DFT results

formula, space group, case, expt., functional, remark, result
ordered CaSn0.5Ge0.5F4, "P4mm, tetragonal", -, -, r2SCAN+SOC, doubtful, hole mass (harmonic mean over directions) 2.566 m_e
ordered LaTa0.5Nb0.5O4, "P2, monoclinic", -, -, DFT (r2SCAN), -, hole mass (harmonic mean over directions) 1.932 m_e
Na4FeO3, "Cc, monoclinic", +2% [001] uniaxial strain, -, DFT (r2SCAN), doubtful, hole mass (harmonic mean over directions) 2.792 m_e
BiSb3Se4Te2, Pm, -, -, TPSS, -, hole mass (harmonic mean over directions) 0.123 m_e
ordered Ga1.5Al0.5BN3, "Amm2, orthorhombic", pressurized to 1 GPa, -, rev-vdW-DF2, doubtful, hole mass (harmonic mean over directions) 0.598 m_e
SnC (tin monocarbide), "P6_3mc, hexagonal", +3% [1-100] uniaxial strain, -, DFT (PBEsol), -, "hole mass (harmonic mean over directions) 0.187 m_e; energy relative to the unstrained cell 9.945 meV/atom; uniaxial stress, positive in tension 6.909 GPa"
PtPdSe2S2, "P2_1/c, monoclinic", "biaxial ε∥ = +1.6%, (001) plane", -, DFT (PBE), doubtful: it relaxed to a cell whose proportions differ from the given one's by over 8%, "hole mass (harmonic mean over directions) 1.251 m_e; energy relative to the unstrained cell 3.398 meV/atom; mean in-plane stress, positive in tension 1.379 GPa"
spinel trizirconium tetranitride, -, -, -, GLLB-SC, doubtful, hole mass (harmonic mean over directions) 0.764 m_e
ordered Al0.25Ga0.75Sb0.25P0.75, "R3m, rhombohedral", lattice fixed to that of AlGa3AsP3, -, DFT (r2SCAN), -, hole mass (harmonic mean over directions) 0.230 m_e
HfPtS4, "P2/m, monoclinic", -, -, rVV10, -, hole mass (harmonic mean over directions) 0.575 m_e
ordered Sn0.5Ge0.5O2, "Pmn2_1, orthorhombic", -, -, DFT (PBEsol), -, hole mass (harmonic mean over directions) 1.432 m_e
PtZrS4, -, 2D sheet, -, r2SCAN+rVV10, -, hole mass (harmonic mean over directions) 1.160 m_e
TiSiC2, "P3m1, trigonal", "biaxial ε∥ = -0.75%, (0001) plane", -, DFT (PBEsol), -, "hole mass (harmonic mean over directions) 0.348 m_e; energy relative to the unstrained cell 1.202 meV/atom; mean in-plane stress, positive in tension -2.220 GPa"
MgCdH3F, Amm2, -, -, DFT (PBEsol), -, hole mass (harmonic mean over directions) 0.631 m_e
ScInO3, Cm, -, -, DFT (PBEsol), doubtful: two programs disagree under PBEsol, hole mass (harmonic mean over directions) 2.651 m_e
InPS2Te2, "C2, monoclinic", "biaxial ε∥ = -1%, (001) plane", -, r2SCAN+D3(BJ), -, hole mass (harmonic mean over directions) 0.657 m_e
Pt3CdO6, "Cmmm, orthorhombic", lattice fixed to that of Pt3ZnO6, -, rSCAN, doubtful, hole mass (harmonic mean over directions) 0.831 m_e
3R-tungsten(IV) sulfide, "R3m, rhombohedral", "biaxial ε∥ = -2.25%, (0001) plane", "WS2 (single-layer 2H, P63/mmc): hole mass 0.45 m_e (monolayer, doped, 85 K, ARPES)", DFT-LDA, -, hole mass (harmonic mean over directions) 0.732 m_e
SbTaF8, "Cmmm, orthorhombic", -, -, PBE+D3(BJ), -, hole mass (harmonic mean over directions) 1.948 m_e
NaLaHfTiO6, F-43m, -, -, DFT (PBEsol), doubtful, hole mass (harmonic mean over directions) 1.350 m_e
orthorhombic ferrous disulfide, -, "biaxial ε∥ = -2%, (001) plane", -, DFT (r2SCAN), -, "hole mass (harmonic mean over directions) 0.778 m_e; energy relative to the unstrained cell 13.57 meV/atom; mean in-plane stress, positive in tension -8.164 GPa"
Sc2AlN3, "Immm, orthorhombic", "biaxial ε∥ = -0.5%, (001) plane", -, DFT (PBEsol), -, "hole mass (harmonic mean over directions) 0.390 m_e; energy relative to the unstrained cell 0.814 meV/atom; mean in-plane stress, positive in tension -2.580 GPa"
SnZnO2, "P2_1/m, monoclinic", -, -, DFT-LDA, -, hole mass (harmonic mean over directions) 1.299 m_e
Zr2N2O, I4/mmm, -, -, DFT (r2SCAN), doubtful, hole mass (harmonic mean over directions) 0.745 m_e